DFT results

WC-type NNb (P-6m2)
functional: revPBE+SOC
theoretical band gap: 0.00 eV
measured: NNb (Fm-3m): band gap = 0 eV (a metal, no gap)

rhombohedral O4SiZr (R-3m)
functional: PBE
harmonic mean of the directional hole effective masses: 0.922 m_e

orthorhombic BiCuSe2 (Pmmn), +1.6% biaxial strain in the (010) plane
functional: PBE+D3(BJ)
remark: doubtful
avg. in-plane stress (+ = tension): 1.383 GPa

orthorhombic ReTaV (Imma), +2% uniaxial strain along [001]
functional: PBEsol
volume: 15.4 A^3/atom

GaAl2Sb3 (Imm2), -1% uniaxial strain along [010]
functional: PBE
theoretical band gap: 0.65 eV

orthorhombic Ba2Bi2Pb (Cmc21)
functional: PBEsol
remark: doubtful: the gap is so narrow that the bands may be crossed or inverted
theoretical lowest direct band-gap energy E_dir: 0.250 eV

Sn7Si9 (P3m1)
functional: PBEsol
density of states N(E) averaged over approximately EF ± 0.4 eV: 0.281 states/eV per atom

trigonal C2NbSi (P3m1), -1% biaxial strain in the (0001) plane
functional: r2SCAN
density of states N(E) averaged over approximately EF ± 0.2 eV: 0.357 states/eV per atom
strain energy per atom: 3.115 meV/atom
avg. in-plane stress (+ = tension): -3.895 GPa

monoclinic Cd5S6Zn (Cm)
functional: PBE
formation energy: -0.66 eV atom⁻¹

tetragonal Au2BaMn (P4/mmm), +0.5% biaxial strain in the (110) plane
functional: PBEsol
relative change in the (110) interplanar spacing: -0.409 %

tetragonal Al2RhRu (P4/mmm)
functional: vdW-DF-cx
density of states N(E) averaged over approximately EF ± 0.2 eV: 0.401 states/eV per atom
⟨vF⟩: 5.824 10⁵ m/s

trigonal Co2Pd (P-3m1), -0.75% biaxial strain in the (0001) plane
functional: PBE
density of states N(E) averaged over approximately EF ± 0.2 eV: 0.768 states/eV per atom
⟨vF⟩: 4.165 10⁵ m/s
spin polarization near EF: -57.30 %
largest atomic spin magnetic moment: 1.754 μ_B